Calculated properties

Compound; Space group; System; Functional; Result; experimental value
Mg2Zn2SeTe3; Pm; (001) plane strained biaxially by +3%, remaining dimensions unchanged; B3LYP; calculated bandgap energy 1.97 eV; -
CsCu2Br3; Cmcm; (001)-plane biaxial strain: -2.4%; PBE; "min. optical phonon freq. at Γ (imag. as negative) -30.09 cm-1; one-third of the trace of the high-frequency dielectric tensor 3.586; long-wavelength index of refraction (isotropic average) 1.894"; -
Cu2PbGeO4; P-3m1; at 4 GPa; PBE; DOS within ~0.2 eV of EF 0.384 states/eV per atom; -
rhombohedral Ni3Se2; -; (0001)-plane biaxial strain: -1%; PBEsol; strain component in the direction normal to (0001) 0.728 %; -
orthorhombic LaLuO3; -; (010)-plane biaxial strain: -0.8%; PBEsol; "unit-cell parameter a 5.932 angstrom; b-axis length 8.399 angstrom; length of lattice vector c 5.737 angstrom; ρ_calc 8.409 g/cm3; average nearest-neighbor distance 2.223 angstrom; shortest La–neighbor distance in the first coordination shell 2.347 angstrom"; -
HfNb3O8; Pmmm; -; r2SCAN; average volume per atom 12.0 A^3/atom; -
CdZn3Se4; P3m1; -; PBE+D3; calculated bandgap energy 0.92 eV; CdZn3Se4 (alloy, F-43m): band gap = 2.46 eV (film, 15 K, photoluminescence)
Cu2InGaO4; C2/m; under uniaxial strain of -1% in the [001] direction; r2SCAN; electron effective mass m* 0.47 m_e; -
ScCu2InO4; C2/m; -; MACE-MPA-0 (machine-learned potential); B0 118 GPa; -
Mg2ZnO3; P-3m1; (0001)-plane biaxial strain: +1.2%; GW (G0W0@PBE); calculated bandgap energy 5.39 eV; -
Zr4ZnGeC2; P-6m2; under uniaxial strain of +1.2% in the [11-20] direction; SevenNet-0 (machine-learned potential); "E_strained − E_unstrained 0.872 meV/atom; tension-positive uniaxial stress 1.372 GPa"; -
Sr2TiTaO6; P4/mmm; under uniaxial strain of +3% in the [100] direction; r2SCAN; DOS within ~0.2 eV of EF 0.219 states/eV per atom; -